First-principles data

| Formula | Space group | Case | Functional | Remark | Result | lab value |
|---|---|---|---|---|---|---|
| Pt2SSe | P-4m2 | neutral Pt vacancy, 32-atom cell | HSE06 | - | calculated largest energy gap near the Fermi level 0.802 eV; calculated energy separation between the highest filled and lowest empty states 0.324 eV | - |
| GaBPSb | P3m1 | - | DD-RSH-CAM | - | calculated largest energy gap near the Fermi level 1.347 eV; calculated energy separation between the highest filled and lowest empty states 1.347 eV | - |
| ClCs4I3 | Cmmm | rubidium incorporated on the cesium sublattice (next to 1 Cl and 5 I), 1 out of 16 | HSE06 | - | calculated largest energy gap near the Fermi level 4.798 eV; calculated energy separation between the highest filled and lowest empty states 4.798 eV | - |
| rock salt strontium oxide | Fm-3m | bromine incorporated on the oxygen sublattice, 1 out of 16 | DSH | - | calculated largest energy gap near the Fermi level 5.372 eV; calculated energy separation between the highest filled and lowest empty states 0.000 eV | undoped SrO (Fm-3m): band gap 5.77 eV |
| Rb2PdI2Br4 | I4/mmm | - | B1WC | - | calculated largest energy gap near the Fermi level 1.389 eV; calculated energy separation between the highest filled and lowest empty states 1.389 eV | - |
| A-lanthanum oxide | - | silicon incorporated on the oxygen sublattice (6-fold site), Si doping level: 11.1% | HSE06 | - | calculated largest energy gap near the Fermi level 1.335 eV; calculated energy separation between the highest filled and lowest empty states 0.589 eV; M_tot per cell 2 μ_B; maximum site-projected spin moment 0.486 μ_B | undoped La2O3 (P-3m1): band gap 5.4 eV (single crystal, optical absorption edge) |
| Cd2S3Se3Zn4 | Pm | - | HSE06 | - | calculated largest energy gap near the Fermi level 2.175 eV; calculated energy separation between the highest filled and lowest empty states 2.175 eV | - |
| kesterite copper zinc germanium sulfide | I-4 | tellurium incorporated on the copper sublattice (site 2 of 2), 1 out of 8 | HSE06 | doubtful | calculated largest energy gap near the Fermi level 0.881 eV | undoped Cu2ZnGeS4 (I-4): band gap 2.25 eV (single crystal, spectroscopic ellipsometry at room temperature) |